Relaxed structures from a DFT study of Er on Si's site in Si3N4 (P31c)

They can include metastable forms and reference structures, such as a clean host or a free molecule. Learned potentials proposed many of the starting structures, and made any amorphous part.

A periodic cell (ErN48Si35, charge -3), relaxed in r2SCAN with forces of up to 0.33 eV/Å left:
84
Lattice="3.8763 -6.7139 5.6197 -7.7525 0 5.6197 -3.8763 -6.7139 -5.6197" pbc="T T T"
N -3.686 -6.915 -4.007
Si -5.449 -6.98 -3.949
Si -3.498 -5.231 -3.904
N -2.603 -8.93 -2.56
N -2.592 -4.588 -2.596
N -6.437 -6.838 -2.472
N -5.019 -9.33 -1.296
N -3.908 -6.634 -1.252
N -1.032 -6.357 -1.263
N -1.152 -2.628 -1.262
Si -3.578 -8.353 -1.201
N -8.805 -6.364 -1.228
Si -5.542 -6.061 -1.197
N -5.617 -4.337 -1.241
Si -2.569 -5.547 -1.147
Si -6.132 -9.579 0.004
Si -7.929 -7.244 -0.009
Si -0.23 -7.217 0.028
Si -5.268 -3.241 0.003
Si -2.311 -2.812 0.051
Er -1.371 -10.208 0.169
N -2.81 -8.619 0.221
N -6.311 -6.684 0.241
N -2.667 -4.529 0.233
N -1.087 -6.976 1.531
N -5.039 -4.052 1.534
N -1.68 -2.23 1.546
N -5.581 -9 1.558
N -8.698 -7.084 1.557
Si -3.568 -4.976 1.65
Si -10.186 -7.981 1.653
Si -2.596 -7.856 1.69
Si -5.493 -7.258 1.661
N -3.9 -6.639 1.698
N -1.294 -11.836 1.793
N -0.033 -4.499 2.442
N -3.827 -11.157 2.494
N -7.741 -4.479 2.494
Si -2.129 -10.424 2.708
Si 1.562 -3.902 2.739
Si -4.09 -12.829 2.845
Si -5.154 -10.135 2.833
Si -7.96 -6.171 2.834
Si -0.258 -6.188 2.806
Si -6.176 -3.809 2.79
Si -9.087 -3.429 2.812
Si -1.357 -3.395 2.772
N -6.478 -11.304 3.035
N 1.307 -6.912 3.001
N -2.646 -4.556 3.041
N -6.541 -2.133 3.04
N -2.849 -8.737 3.118
N -6.322 -6.68 3.065
N 2.236 -4.682 4.029
Si 2.212 -6.3 4.344
N -5.531 -4.375 4.297
N -5.027 -9.371 4.401
N -1.048 -6.381 4.36
Si -6.487 -12.298 4.466
Si -3.625 -8.37 4.527
Si -5.517 -6.091 4.482
Si -2.571 -5.558 4.458
Si -7.415 -1.738 4.486
N -3.907 -6.652 4.555
N -7.606 -8.789 5.248
N -0.035 -8.937 5.328
N -3.824 -2.213 5.27
Si -6.195 -9.584 5.634
Si -0.242 -7.256 5.637
Si -5.146 -3.274 5.561
N 1.407 -6.809 5.766
N -6.441 -2.186 5.816
N -6.66 -11.269 5.861
N -2.653 -8.78 5.89
N -6.344 -6.595 5.892
N -2.649 -4.549 5.851
N -5.492 -9.035 7.133
N -5.009 -4.072 7.082
Si -5.529 -7.298 7.242
N -1.048 -6.971 7.174
Si -2.566 -7.797 7.3
N -3.898 -6.686 7.316
Si -3.555 -4.984 7.282
N -3.872 -6.778 10.077

A periodic cell (ErN48Si35, charge -2, atomic moments summing to 0.5 μB), relaxed in r2SCAN with forces of up to 0.21 eV/Å left:
84
Lattice="3.8763 -6.7139 5.6197 -7.7525 0 5.6197 -3.8763 -6.7139 -5.6197" pbc="T T T"
N -3.868 -6.773 -3.97
N -2.692 -8.893 -2.61
N -6.346 -6.708 -2.56
N -2.546 -4.663 -2.62
N -5.05 -9.341 -1.31
N -8.777 -6.366 -1.252
N -1.016 -6.375 -1.251
N -1.147 -2.666 -1.273
Si -3.594 -8.393 -1.173
N -3.901 -6.67 -1.203
Si -2.554 -5.587 -1.17
Si -5.527 -6.11 -1.143
N -5.722 -4.394 -1.121
Er -1.286 -10.202 -0.097
Si -6.171 -9.59 -0.008
Si -7.965 -7.243 0.004
Si -0.173 -7.216 0.017
Si -5.26 -3.252 0.049
Si -2.319 -2.892 -0.007
N -6.325 -6.739 0.248
N -2.687 -4.577 0.22
N -2.832 -8.729 0.256
N -8.769 -7.044 1.546
N -1.047 -7.033 1.53
N -1.709 -2.32 1.527
N -5.603 -9.021 1.551
Si -10.307 -7.864 1.639
Si -2.594 -7.825 1.633
N -5.017 -4.059 1.558
Si 0.272 -11.773 1.665
Si -5.513 -7.287 1.677
N -3.905 -6.675 1.702
Si -3.572 -5.001 1.656
Si -1.642 -0.575 1.654
N -1.066 -10.847 1.94
N -0.06 -4.528 2.399
N -3.862 -11.173 2.501
N -7.727 -4.489 2.471
Si 1.515 -3.863 2.608
Si -4.095 -12.853 2.824
Si -5.217 -10.154 2.815
Si -7.98 -6.167 2.831
Si -0.211 -6.23 2.822
Si -6.176 -3.824 2.791
Si -9.085 -3.462 2.79
Si -1.362 -3.461 2.788
Si -2.306 -10.504 2.93
N -6.498 -11.309 3.023
N -2.653 -4.59 3.043
N -6.537 -2.147 3.022
N -2.671 -8.805 3.06
N 1.345 -6.92 3.098
N -6.332 -6.687 3.066
N 2.267 -4.648 3.82
N -4.962 -9.368 4.349
N -5.544 -4.381 4.298
N -1.041 -6.394 4.361
Si -7.432 -1.736 4.447
Si -6.469 -12.302 4.46
Si -3.553 -8.388 4.469
N -3.884 -6.692 4.493
Si 2.292 -6.166 4.473
Si -5.508 -6.105 4.49
Si -2.564 -5.575 4.467
N -7.522 -8.757 5.166
N -3.849 -2.197 5.238
N -0.025 -8.963 5.312
Si -5.187 -3.231 5.527
Si -6.134 -9.567 5.61
Si -0.238 -7.271 5.632
N -6.601 -11.246 5.829
N -2.658 -4.559 5.847
N -6.486 -2.127 5.819
N -2.629 -8.774 5.868
N 1.389 -6.762 5.859
N -6.314 -6.575 5.93
N -5.019 -4.03 7.012
N -5.489 -9.033 7.138
N -1.038 -7.002 7.175
Si -2.578 -7.797 7.293
Si -5.527 -7.295 7.306
N -3.897 -6.682 7.299
Si -3.598 -4.975 7.275
N -3.833 -6.786 10.051

A periodic cell (ErN48Si35, charge -5), relaxed in r2SCAN with forces of up to 0.24 eV/Å left:
84
Lattice="3.8763 -6.7139 5.6197 -7.7525 0 5.6197 -3.8763 -6.7139 -5.6197" pbc="T T T"
Si -5.452 -6.935 -3.986
N -3.701 -6.901 -4.001
Si -3.512 -5.219 -3.907
N -2.608 -8.918 -2.56
N -2.608 -4.637 -2.57
N -6.426 -6.807 -2.499
N -5.03 -9.305 -1.312
N -1.074 -6.394 -1.27
N -5.656 -4.315 -1.254
Si -3.583 -8.35 -1.186
N -3.937 -6.637 -1.245
N -8.804 -6.35 -1.244
Si -5.556 -6.038 -1.203
N -1.134 -2.653 -1.225
Si -2.59 -5.575 -1.131
Si -6.134 -9.558 0
Si -7.936 -7.223 -0.014
Si -0.223 -7.164 0.049
Si -5.307 -3.209 -0.011
Si -2.316 -2.81 0.054
Er -1.333 -10.159 0.206
N -2.836 -8.625 0.236
N -6.318 -6.671 0.238
N -2.679 -4.528 0.227
N -1.112 -6.987 1.549
N -5.045 -4.04 1.517
N -1.688 -2.205 1.536
N -5.601 -8.992 1.563
N -8.708 -7.066 1.553
Si -3.573 -4.979 1.649
Si -10.198 -7.966 1.657
Si -5.483 -7.25 1.667
N -3.899 -6.637 1.677
N -1.294 -11.754 1.795
Si -2.606 -7.939 1.773
N -3.83 -11.182 2.394
N -0.025 -4.476 2.426
N -7.741 -4.49 2.534
Si -2.241 -10.328 2.736
Si 1.572 -3.901 2.736
Si -4.091 -12.827 2.82
Si -5.147 -10.177 2.815
Si -0.179 -6.202 2.753
Si -6.179 -3.785 2.78
Si -1.344 -3.373 2.75
N 1.396 -6.897 2.863
Si -7.963 -6.18 2.855
Si -9.113 -3.475 2.872
N -6.49 -11.329 2.987
N -2.628 -4.509 3.007
N -6.535 -2.113 3.042
N -6.324 -6.683 3.07
N -3.066 -8.708 3.24
N 2.206 -4.644 4.07
Si 2.217 -6.299 4.242
N -1.007 -6.354 4.322
N -5.531 -4.32 4.274
Si -6.494 -12.264 4.449
N -5.003 -9.714 4.424
Si -2.538 -5.52 4.415
N -3.891 -6.508 4.479
Si -5.522 -6.05 4.495
Si -7.42 -1.722 4.475
Si -3.957 -8.306 4.766
N -0.038 -8.936 5.304
N -7.553 -8.736 5.283
N -3.827 -2.189 5.265
Si -0.227 -7.243 5.597
Si -5.152 -3.255 5.552
Si -6.138 -9.565 5.657
N 1.427 -6.799 5.716
N -2.613 -4.521 5.829
N -6.439 -2.154 5.814
N -6.709 -11.274 5.861
N -2.663 -8.77 5.909
N -6.47 -6.342 5.897
Si -5.41 -7.423 6.882
N -4.988 -4.041 7.076
N -5.597 -9.149 7.248
N -1.011 -6.989 7.156
Si -3.547 -4.994 7.237
Si -2.547 -7.784 7.288
N -3.85 -6.67 7.293
N -3.868 -6.766 10.059

A periodic cell (ErN48Si35, charge -4, atomic moments summing to 0.4 μB), relaxed in r2SCAN with forces of up to 0.31 eV/Å left:
84
Lattice="3.8763 -6.7139 5.6197 -7.7525 0 5.6197 -3.8763 -6.7139 -5.6197" pbc="T T T"
Si -5.45 -6.951 -3.974
N -3.695 -6.905 -4.005
Si -3.513 -5.225 -3.906
N -2.607 -8.921 -2.559
N -2.605 -4.613 -2.586
N -6.431 -6.813 -2.493
N -5.028 -9.312 -1.313
N -3.928 -6.632 -1.253
N -1.058 -6.373 -1.27
N -5.638 -4.319 -1.257
N -1.147 -2.639 -1.252
Si -3.585 -8.347 -1.193
N -8.808 -6.351 -1.24
Si -5.552 -6.042 -1.204
Si -2.585 -5.561 -1.142
Si -6.135 -9.563 -0.005
Si -7.934 -7.228 -0.016
Si -0.235 -7.188 0.037
Si -5.284 -3.222 -0.01
Si -2.313 -2.81 0.048
Er -1.369 -10.176 0.197
N -2.835 -8.621 0.231
N -6.316 -6.673 0.235
N -2.677 -4.526 0.225
N -8.706 -7.071 1.55
N -1.103 -6.981 1.542
N -5.041 -4.042 1.521
N -1.684 -2.21 1.533
N -5.595 -8.991 1.555
Si -3.571 -4.978 1.647
Si -10.194 -7.971 1.655
Si -2.601 -7.91 1.742
Si -5.487 -7.248 1.661
N -3.898 -6.638 1.687
N -1.297 -11.781 1.79
N -3.832 -11.163 2.446
N -0.029 -4.482 2.425
N -7.745 -4.48 2.508
Si -2.191 -10.354 2.718
Si 1.566 -3.898 2.736
Si -4.091 -12.822 2.83
Si -5.162 -10.155 2.813
Si -7.965 -6.172 2.841
Si -0.217 -6.191 2.773
Si -6.18 -3.79 2.776
Si -9.108 -3.451 2.835
Si -1.35 -3.378 2.752
N 1.362 -6.899 2.917
N -6.489 -11.315 3.006
N -2.635 -4.524 3.017
N -6.539 -2.117 3.04
N -6.327 -6.676 3.064
N -2.962 -8.709 3.208
N 2.209 -4.655 4.055
N -1.023 -6.36 4.335
Si 2.213 -6.292 4.289
N -5.541 -4.336 4.281
Si -6.495 -12.283 4.449
N -5.05 -9.525 4.393
Si -2.554 -5.531 4.428
N -3.905 -6.557 4.503
Si -5.524 -6.054 4.481
Si -7.422 -1.729 4.477
Si -3.803 -8.326 4.666
N -0.034 -8.932 5.309
N -7.595 -8.764 5.274
N -3.829 -2.196 5.264
Si -6.192 -9.59 5.642
Si -0.235 -7.245 5.613
Si -5.152 -3.259 5.554
N 1.416 -6.794 5.736
N -2.629 -4.529 5.835
N -6.443 -2.165 5.813
N -6.693 -11.279 5.855
N -2.649 -8.776 5.905
N -6.415 -6.463 5.888
Si -5.472 -7.348 7.081
N -5 -4.053 7.076
N -5.558 -9.099 7.181
N -1.027 -6.975 7.162
Si -2.554 -7.786 7.292
N -3.868 -6.671 7.307
Si -3.551 -4.985 7.252
N -3.874 -6.771 10.065

A periodic cell (ErN48Si35, charge -3), relaxed in r2SCAN with forces of up to 0.13 eV/Å left:
84
Lattice="3.8763 -6.7139 5.6197 -7.7525 0 5.6197 -3.8763 -6.7139 -5.6197" pbc="T T T"
N -3.735 -6.739 -3.981
Si -5.107 -7.589 -3.261
N -2.544 -8.936 -2.619
N -2.557 -4.56 -2.603
N -6.335 -6.627 -2.49
Si -3.823 -8.288 -1.438
N -8.782 -6.368 -1.274
N -1.022 -6.322 -1.283
N -1.13 -2.618 -1.264
N -5.739 -4.286 -1.155
N -3.911 -6.462 -1.118
Si -5.532 -5.985 -1.088
Si -2.545 -5.491 -1.145
Er -1.487 -10.082 -0.144
Si -6.15 -9.68 0.008
Si -7.94 -7.249 -0.03
Si -0.21 -7.204 -0.025
Si -5.24 -3.179 0.029
Si -2.298 -2.795 0.044
N -2.944 -8.566 0.086
N -2.639 -4.496 0.247
N -6.332 -6.693 0.255
Si -2.67 -7.79 1.524
N -8.705 -7.033 1.522
N -1.093 -7.03 1.479
N -5.02 -4.02 1.529
N -5.627 -9.024 1.553
Si -10.209 -7.874 1.643
Si -3.579 -4.977 1.627
N -1.703 -2.371 1.605
Si 0.309 -11.749 1.697
Si -5.532 -7.284 1.659
N -3.95 -6.638 1.702
N -1.119 -10.902 1.809
N -0.025 -4.579 2.382
N -3.882 -11.164 2.47
N -7.724 -4.454 2.464
Si 1.549 -3.909 2.643
Si -4.065 -12.851 2.797
Si -5.236 -10.159 2.805
Si -0.249 -6.264 2.784
Si -7.969 -6.136 2.809
Si -6.17 -3.794 2.775
Si -1.353 -3.567 2.82
Si -9.071 -3.409 2.795
Si -2.32 -10.499 2.866
N -6.515 -11.316 3.013
N -2.71 -8.797 2.971
N 1.311 -6.965 2.986
N -2.669 -4.652 3.029
N -6.534 -2.12 3.01
N -6.343 -6.681 3.051
N 2.295 -4.712 3.884
N -4.99 -9.378 4.339
N -1.063 -6.429 4.327
N -5.536 -4.374 4.277
Si -6.483 -12.308 4.446
Si -3.564 -8.402 4.425
Si 2.2 -6.305 4.36
N -1.109 -2.943 4.416
N -3.907 -6.716 4.476
Si -5.513 -6.103 4.455
Si -2.574 -5.616 4.456
Si -7.41 -1.707 4.457
N -7.589 -8.773 5.167
N -3.811 -2.219 5.242
N -0.004 -8.905 5.322
Si -5.164 -3.246 5.527
Si -6.187 -9.581 5.584
Si -0.149 -7.192 5.627
N -6.648 -11.259 5.81
N -2.638 -8.746 5.839
N 1.425 -6.681 5.782
N -6.434 -2.109 5.798
N -6.332 -6.594 5.871
N -2.706 -4.625 5.856
N -5.034 -4.083 7.004
N -5.493 -9.046 7.09
Si -5.534 -7.316 7.222
N -1.024 -6.987 7.157
Si -2.561 -7.781 7.266
N -3.913 -6.707 7.291
Si -3.617 -5.01 7.277
N -3.863 -6.767 10.052

A periodic cell (ErN48Si35, charge -4, atomic moments summing to 0.6 μB), relaxed in r2SCAN with forces of up to 0.27 eV/Å left:
84
Lattice="3.8763 -6.7139 5.6197 -7.7525 0 5.6197 -3.8763 -6.7139 -5.6197" pbc="T T T"
N -3.882 -6.761 -3.993
N -2.68 -8.86 -2.647
N -6.35 -6.719 -2.619
N -2.559 -4.671 -2.626
N -5.062 -9.362 -1.288
N -8.744 -6.372 -1.271
N -1.021 -6.366 -1.262
N -1.15 -2.674 -1.309
Si -3.582 -8.441 -1.188
N -3.901 -6.688 -1.222
Si -5.529 -6.147 -1.19
Si -2.566 -5.571 -1.153
N -5.739 -4.436 -1.187
Er -1.396 -10.287 -0.282
Si -6.2 -9.654 -0.002
Si -7.954 -7.257 -0.024
Si -0.192 -7.247 -0.001
Si -5.323 -3.314 0.016
Si -2.345 -2.711 -0.007
N -2.791 -8.694 0.239
N -6.317 -6.749 0.222
N -2.693 -4.529 0.203
N -5.603 -9.031 1.538
N -8.768 -7.038 1.511
N -1.036 -7.034 1.532
N -5.042 -4.09 1.528
Si -10.311 -7.861 1.586
Si -2.579 -7.819 1.622
Si -3.554 -4.991 1.632
N -1.665 -2.416 1.599
Si 0.281 -11.763 1.66
Si -5.505 -7.295 1.651
N -3.9 -6.674 1.685
Si -1.621 -0.687 1.66
N -1.053 -10.809 1.822
N -3.803 -11.179 2.423
N -0.022 -4.564 2.45
N -7.753 -4.495 2.427
Si 1.568 -3.882 2.7
Si -4.116 -12.848 2.777
Si -5.169 -10.186 2.769
Si -7.992 -6.173 2.812
Si -0.209 -6.238 2.844
Si -6.205 -3.826 2.75
Si -9.106 -3.463 2.779
Si -1.335 -3.533 2.838
Si -2.272 -10.509 2.86
N -6.317 -11.417 2.962
N -2.677 -8.818 3.041
N -6.342 -6.694 3.035
N -6.554 -2.148 2.983
N 1.346 -6.885 3.079
N -2.651 -4.636 3.053
N -5.569 -4.386 4.24
N -4.975 -9.406 4.326
Si -6.457 -12.33 4.427
Si -3.577 -8.41 4.449
N -1.064 -6.437 4.371
Si -7.465 -1.704 4.401
N -3.906 -6.718 4.474
Si -5.522 -6.11 4.47
Si 2.235 -6.051 4.49
Si -2.588 -5.584 4.525
N -7.569 -8.787 5.123
N -0.132 -9.049 5.231
N -3.849 -2.2 5.199
Si -5.221 -3.208 5.451
Si -6.187 -9.59 5.572
Si -0.249 -7.367 5.594
N -6.494 -2.079 5.747
N -6.635 -11.281 5.798
N 1.469 -7.311 5.761
N -2.682 -8.82 5.857
N -6.33 -6.611 5.893
N -2.734 -4.58 5.886
N -5.141 -3.987 6.893
N -5.549 -9.054 7.113
N -1.03 -7.045 7.138
Si -2.608 -7.789 7.254
Si -5.544 -7.305 7.293
N -3.929 -6.704 7.282
Si -3.836 -4.936 7.542
N -4.87 -4.726 9.021
N -3.842 -6.773 10.063

A periodic cell (ErN48Si35, charge -3), relaxed in r2SCAN with forces of up to 0.24 eV/Å left:
84
Lattice="3.8763 -6.7139 5.6197 -7.7525 0 5.6197 -3.8763 -6.7139 -5.6197" pbc="T T T"
N -3.872 -6.773 -3.971
N -2.676 -8.915 -2.618
N -6.345 -6.723 -2.61
N -2.571 -4.654 -2.612
N -5.036 -9.37 -1.27
N -8.751 -6.372 -1.265
N -1.027 -6.372 -1.262
N -1.146 -2.675 -1.302
Si -3.602 -8.388 -1.185
N -3.902 -6.669 -1.215
Si -5.539 -6.136 -1.182
N -5.731 -4.428 -1.199
Si -2.559 -5.555 -1.143
Er -1.402 -10.289 -0.302
Si -6.193 -9.649 0.009
Si -7.952 -7.253 -0.017
Si -0.19 -7.239 0.003
Si -5.317 -3.308 0.011
Si -2.338 -2.719 -0.002
N -2.788 -8.708 0.224
N -6.32 -6.735 0.231
N -2.678 -4.526 0.22
N -5.604 -9.027 1.544
N -8.765 -7.062 1.528
N -1.045 -7.031 1.528
N -5.045 -4.092 1.521
Si -10.304 -7.877 1.606
Si -2.588 -7.823 1.623
Si -3.555 -4.989 1.639
N -1.645 -2.422 1.602
Si 0.291 -11.768 1.676
Si -5.509 -7.291 1.657
N -3.9 -6.676 1.679
Si -1.619 -0.69 1.668
N -1.069 -10.832 1.791
N -3.822 -11.185 2.425
N -7.762 -4.499 2.422
N 0.005 -4.562 2.531
Si 1.58 -3.878 2.512
Si -6.216 -3.825 2.735
Si -4.112 -12.855 2.784
Si -2.284 -10.518 2.85
Si -5.181 -10.186 2.775
Si -7.99 -6.176 2.816
Si -9.106 -3.459 2.786
Si -0.22 -6.259 2.855
Si -1.335 -3.527 2.854
N -6.355 -11.398 2.983
N -2.68 -8.826 3.033
N -6.344 -6.699 3.043
N -6.562 -2.143 2.989
N 1.338 -6.901 3.076
N -2.643 -4.634 3.061
N -5.568 -4.384 4.217
N -4.976 -9.405 4.328
Si -6.453 -12.326 4.44
Si -3.575 -8.411 4.449
N -1.059 -6.444 4.382
Si -7.474 -1.695 4.407
N -3.905 -6.718 4.476
Si -5.519 -6.104 4.467
Si 2.211 -6.079 4.468
Si -2.584 -5.592 4.529
N -7.568 -8.793 5.15
N -0.12 -9.049 5.234
N -3.832 -2.189 5.175
Si -5.207 -3.187 5.39
Si -6.172 -9.593 5.581
Si -0.246 -7.373 5.61
N -6.644 -11.279 5.807
N 1.477 -7.305 5.767
N -6.489 -2.079 5.752
N -2.678 -8.818 5.856
N -6.332 -6.6 5.895
N -2.716 -4.582 5.892
N -5.103 -3.999 6.818
N -5.544 -9.052 7.118
N -1.029 -7.048 7.15
Si -2.606 -7.788 7.254
Si -5.542 -7.309 7.288
N -3.929 -6.699 7.287
Si -3.815 -4.938 7.512
N -4.958 -4.69 8.995
N -3.858 -6.752 10.071

A periodic cell (ErN48Si35, charge -2, atomic moments summing to 0.6 μB), relaxed in r2SCAN with forces of up to 0.32 eV/Å left:
84
Lattice="3.8763 -6.7139 5.6197 -7.7525 0 5.6197 -3.8763 -6.7139 -5.6197" pbc="T T T"
N -3.861 -6.776 -3.977
N -2.679 -8.927 -2.615
N -6.345 -6.73 -2.584
N -2.585 -4.642 -2.602
N -5.049 -9.373 -1.293
N -8.765 -6.375 -1.264
N -1.027 -6.389 -1.273
N -1.157 -2.673 -1.286
Si -3.611 -8.403 -1.19
N -3.902 -6.687 -1.217
Si -5.53 -6.128 -1.171
Si -2.561 -5.596 -1.164
N -5.665 -4.406 -1.202
Er -1.362 -10.263 -0.302
Si -6.194 -9.644 0.001
Si -7.954 -7.252 -0.017
Si -0.19 -7.234 0.001
Si -5.263 -3.276 0.012
Si -2.317 -2.895 -0.004
N -2.8 -8.733 0.22
N -6.325 -6.724 0.235
N -2.678 -4.594 0.227
N -5.601 -9.033 1.536
N -8.766 -7.065 1.528
N -1.058 -7.035 1.515
N -5.035 -4.087 1.521
N -1.676 -2.371 1.54
Si -10.3 -7.884 1.613
Si -2.595 -7.84 1.616
Si -1.632 -0.623 1.646
Si 0.296 -11.773 1.679
Si -5.517 -7.3 1.655
N -3.907 -6.696 1.682
Si -3.576 -5.016 1.657
N -1.113 -10.908 1.757
N -7.761 -4.505 2.438
N -3.84 -11.192 2.457
N -0.024 -4.555 2.488
Si 1.554 -3.884 2.514
Si -6.209 -3.83 2.74
Si -4.101 -12.866 2.799
Si -5.196 -10.183 2.783
Si -0.244 -6.256 2.834
Si -7.982 -6.186 2.812
Si -9.102 -3.463 2.785
Si -1.358 -3.496 2.815
Si -2.287 -10.534 2.85
N -6.414 -11.358 3.003
N -2.664 -8.838 3.029
N -6.341 -6.707 3.046
N -6.57 -2.15 2.992
N 1.315 -6.927 3.071
N -2.651 -4.622 3.051
N -5.561 -4.39 4.229
N -4.97 -9.397 4.33
Si -6.454 -12.324 4.44
Si -3.558 -8.413 4.445
N -1.056 -6.427 4.375
Si 2.246 -6.149 4.385
Si -7.461 -1.719 4.421
N -3.899 -6.72 4.474
Si -5.515 -6.112 4.465
Si -2.585 -5.59 4.514
N -7.56 -8.793 5.165
N -3.833 -2.189 5.177
N -0.029 -8.997 5.296
Si -5.195 -3.198 5.407
Si -6.158 -9.597 5.583
Si -0.228 -7.309 5.631
N -6.643 -11.281 5.809
N -2.639 -8.804 5.844
N 1.429 -6.909 5.825
N -6.489 -2.102 5.767
N -6.332 -6.598 5.898
N -2.718 -4.585 5.887
N -5.077 -3.989 6.86
N -5.53 -9.056 7.119
N -1.037 -7.034 7.163
Si -2.598 -7.795 7.258
Si -5.545 -7.317 7.276
N -3.93 -6.704 7.291
Si -3.771 -4.952 7.448
N -5.062 -4.729 9.06
N -3.858 -6.77 10.071

A periodic cell (ErN48Si35, charge -2, atomic moments summing to 0.4 μB), relaxed in r2SCAN with forces of up to 0.47 eV/Å left:
84
Lattice="3.8763 -6.7139 5.6197 -7.7525 0 5.6197 -3.8763 -6.7139 -5.6197" pbc="T T T"
N -3.774 -6.719 -4.028
N -2.586 -8.918 -2.594
N -2.558 -4.582 -2.609
N -6.37 -6.669 -2.542
N -5.06 -9.452 -1.274
Si -3.723 -8.322 -1.339
N -8.799 -6.361 -1.253
N -1.018 -6.332 -1.275
N -1.138 -2.637 -1.285
N -3.915 -6.572 -1.205
Si -2.558 -5.548 -1.174
N -5.703 -4.346 -1.17
Si -5.541 -6.064 -1.147
Er -1.382 -10.055 -0.141
Si -6.177 -9.624 0.002
Si -7.962 -7.244 -0.006
Si -0.178 -7.166 -0.007
Si -5.242 -3.223 0.024
Si -2.314 -2.884 -0.016
N -2.911 -8.611 0.149
N -6.336 -6.707 0.24
N -2.68 -4.561 0.216
N -5.62 -9.014 1.548
N -8.739 -7.033 1.542
N -1.07 -7.022 1.499
N -5.014 -4.034 1.54
N -1.715 -2.381 1.514
Si -2.641 -7.793 1.571
Si -3.573 -4.985 1.643
Si 0.32 -11.738 1.687
Si -10.262 -7.867 1.651
Si -5.528 -7.277 1.657
N -3.934 -6.649 1.697
N -1.132 -10.934 1.8
Si -1.503 -0.679 1.833
N -0.033 -4.542 2.413
N -3.888 -11.163 2.473
N -7.717 -4.467 2.463
Si 1.543 -3.902 2.681
Si -4.103 -12.842 2.823
Si -5.235 -10.147 2.802
Si -0.241 -6.233 2.805
Si -7.963 -6.147 2.817
Si -6.162 -3.806 2.789
Si -1.358 -3.486 2.792
Si -9.062 -3.428 2.781
Si -2.321 -10.517 2.872
N -6.515 -11.308 3.021
N -2.672 -8.807 2.996
N 1.314 -6.963 3.038
N -2.64 -4.63 3.031
N -6.533 -2.13 3.021
N -6.327 -6.677 3.058
N 2.227 -4.72 3.959
N -4.964 -9.368 4.332
N -5.532 -4.373 4.299
Si -3.54 -8.398 4.434
N -1.01 -6.398 4.373
Si 2.22 -6.318 4.394
Si -6.489 -12.296 4.456
N -3.876 -6.705 4.48
Si -5.493 -6.098 4.468
Si -2.548 -5.593 4.464
Si -7.415 -1.727 4.46
N -7.523 -8.714 5.149
N -0.007 -8.935 5.296
N -3.853 -2.211 5.266
Si -6.146 -9.555 5.58
Si -5.188 -3.25 5.562
Si -0.171 -7.246 5.659
N -6.658 -11.223 5.803
N -2.627 -8.77 5.846
N -6.474 -2.128 5.826
N 1.491 -6.795 5.895
N -6.308 -6.559 5.909
N -2.683 -4.588 5.85
N -5.485 -9.034 7.102
N -5.027 -4.073 7.053
N -1.028 -6.997 7.171
Si -2.565 -7.801 7.273
Si -5.52 -7.304 7.256
N -3.896 -6.699 7.3
Si -3.596 -4.999 7.271
N -3.863 -6.775 10.063

A periodic cell (ErN48Si35, charge -5), relaxed in r2SCAN with forces of up to 0.29 eV/Å left:
84
Lattice="3.8763 -6.7139 5.6197 -7.7525 0 5.6197 -3.8763 -6.7139 -5.6197" pbc="T T T"
N -3.928 -6.728 -4.005
N -2.791 -8.831 -2.642
N -6.427 -6.69 -2.613
N -2.571 -4.676 -2.62
N -5.115 -9.358 -1.291
N -1.176 -2.713 -1.288
Si -3.644 -8.405 -1.191
N -3.952 -6.676 -1.213
N -8.816 -6.397 -1.237
N -1.041 -6.384 -1.25
Si -5.596 -6.144 -1.21
Si -2.596 -5.595 -1.167
N -5.684 -4.418 -1.208
Er -1.323 -10.253 -0.406
Si -6.246 -9.649 0.006
Si -8.024 -7.263 -0.02
Si -0.173 -7.239 0.007
Si -5.299 -3.306 0.012
Si -2.357 -2.829 -0.009
N -2.812 -8.721 0.208
N -6.36 -6.762 0.222
N -2.717 -4.571 0.214
N -5.606 -9.047 1.537
N -8.813 -7.062 1.545
N -1.033 -7.043 1.528
N -5.059 -4.102 1.531
Si 0.31 -11.744 1.613
Si -10.38 -7.857 1.6
Si -2.579 -7.84 1.593
Si -5.531 -7.309 1.64
Si -3.59 -5.021 1.642
N -1.759 -2.353 1.564
Si -1.706 -0.599 1.647
N -0.99 -10.74 1.741
N -3.916 -6.701 1.678
N -0.152 -4.52 2.348
N -3.664 -11.131 2.353
N -7.759 -4.513 2.452
N -5.911 -11.697 2.74
Si -5.059 -10.208 2.72
Si -4.297 -12.731 2.777
Si -2.175 -10.484 2.826
Si -8.018 -6.192 2.817
Si -0.225 -6.179 2.816
Si 1.451 -3.923 2.836
Si -6.206 -3.846 2.785
Si -9.112 -3.472 2.777
Si -1.419 -3.485 2.804
N -2.628 -8.797 3.037
N -6.354 -6.7 3.032
N 1.396 -6.721 3.04
N -6.571 -2.182 3.001
N -2.712 -4.621 3.057
N -8.016 -11.353 3.576
Si -6.637 -12.245 4.312
N -4.955 -9.429 4.295
N -5.581 -4.405 4.289
Si -3.56 -8.428 4.433
N -1.062 -6.408 4.354
Si -7.467 -1.761 4.443
N -3.907 -6.736 4.464
Si -5.525 -6.129 4.468
Si 2.295 -5.985 4.494
Si -2.605 -5.588 4.511
N -7.508 -8.759 5.136
N -0.094 -9.03 5.227
N -3.919 -2.242 5.311
Si -6.146 -9.603 5.581
Si -0.243 -7.336 5.599
Si -5.261 -3.303 5.607
N -6.532 -11.281 5.82
N -2.678 -8.844 5.848
N 1.411 -7.051 5.772
N -6.536 -2.16 5.814
N -6.319 -6.599 5.897
N -2.783 -4.58 5.864
N -5.533 -9.028 7.132
N -1.03 -7.105 7.122
N -5.199 -4.129 7.054
Si -2.594 -7.826 7.261
Si -5.509 -7.267 7.289
N -3.888 -6.714 7.274
Si -3.691 -4.948 7.554
N -3.885 -6.866 10.106
